Calculated properties

DFT (LDA) run on β-tungsten carbide finished: cell volume per atom = 10.2 Å3/atom [expt.: WC (P-6m2): volume = 10.32 Å³/atom (diffraction)]
PET-OMat-S (machine-learned potential) run on iron palladium (FePd) (P6_3/mmc) finished: cell volume per atom = 13.9 Å3/atom